monoclinic Ta2Lu4O11 (space group Cm)
functional: DFT (PBE)
volume: 12.4 Å^3/atom

cubic AlMnAu2 (space group Fm-3m)
functional: r2SCAN meta-GGA
formation energy: -0.37 eV/atom

monoclinic K2TeO3 (space group Cm)
functional: HSE06 hybrid DFT
volume: 20.8 Å^3/atom
measured: K2TeO3 (P-3): volume = 20.11 Å³/atom (diffraction)

Ac6OsI10 (space group P-1)
functional: r2SCAN+rVV10
volume: 45.3 Å^3/atom

Cs2YF5 (space group P4/mmm)
functional: r2SCAN meta-GGA
volume: 25.2 Å^3/atom

cubic Tl2GeF6 (space group Fm-3m)
functional: r2SCAN+rVV10
incompressibility: 28 GPa

rhombohedral Ni2La9As6Te2 (space group R-3m)
functional: r2SCAN meta-GGA
net magnetization: 0.00 μB/atom

Ni4BeBH2 (space group I422)
functional: r2SCAN meta-GGA
volume: 7.3 Å^3/atom